Computed values

| Formula | Space group | System | Method | Remark | Result | measured |
|---|---|---|---|---|---|---|
| B3 Ba4 Li1 N6 | Im-3m | - | DFT-r2SCAN | - | density 4.61 g/cc; decomposition energy (negative if stable) 20 meV per atom; E_coh 5.25 eV atom⁻¹ | density = 4.564 g/cm³ (cubic, X-ray density) |
| V4O7 | P-1 | - | DFT-r2SCAN | - | shear modulus G 88 GPa; modulus of elasticity 233 GPa | - |
| Al4 C2 S1 Se1 | I-4 | - | the study of doping limits (r2SCAN, against HSE06's band edges) | - | n-type pinning energy below the CBM -0.85 eV; p-type Fermi-level pinning energy above the valence-band maximum 1.14 eV; max(n-type doping limit below CBM, p-type doping limit above VBM) 1.14 eV | - |
| Y4Ni4Ga | C2/m | neutral Y vacancy, Y-rich | DFT-r2SCAN | - | defect formation energy 2.6 eV | - |
| Ca2 Ge2 O10 Ti1 Zr1 | P-1 | - | DFT-r2SCAN | - | net spin moment 0.0 μB per atom | - |
| monoclinic Cu2SiS3 | Cc | - | DD-RSH-CAM with spin-orbit coupling | - | computed bandgap energy 3.0 eV | band gap = 2.56 eV (powder) |
| Cu3 S2 Tl1 | C2/m | - | r2SCAN+rVV10 | - | density 7.25 g/cc; decomposition energy (negative if stable) 8 meV per atom; E_coh 3.77 eV atom⁻¹ | - |
| Ag2 B1 In1 Se4 | I-4 | - | r2SCAN+rVV10 | - | formation energy -0.3 eV atom⁻¹ | - |
| Ge1 Hg1 Rb2 Te4 | I-42m | - | DFT-HSE06 | - | computed direct band gap 1.33 eV; computed band gap with SOC 0.81 eV | - |
| ErScIn6 | P4/mmm | - | r2SCAN+rVV10 | 4f moments left out | net spin moment 0.0 μB per atom | - |
| cobalt diphosphide(100) surface | P2₁/c | - | r2SCAN+rVV10 | - | EA (semi-local DFT) 4.67 eV; semilocal IP 5.24 eV | - |
| C1 P1 Ru2 Y1 | Cmcm | - | r2SCAN+rVV10 | - | average surface energy γ_avg of the Wulff particle 2.08 J m-2; fraction of the Wulff shape covered by the predominant {hkl} family 56 %; flatness of the Wulff polyhedron 1.01; particle elongation (Gibbs–Wulff construction) 1.31; Wulff shape sphericity Ψ 0.92; formation energy of a 5 nm nanoparticle -0.545 eV atom⁻¹ | - |
| kesterite Cu2ZnGeS4 | I-4 | - | DD-r2SCANH with spin-orbit coupling | - | smallest vertical gap relative to the band gap Eg, both from DD-r2SCANH 0.00 eV | - |
| Ga1 N1 Zr3 | Cmcm | - | r2SCAN+rVV10 | - | cell volume per atom 17 A^3/atom | - |
| Pd6 Sb1 Sn1 | P4/mmm | - | DFT-PBEsol | - | K0 178 GPa | - |
| Ag2 Sr1(011) surface | Imma | - | DFT-r2SCAN | - | surface energy σ 0.6 J m-2 | - |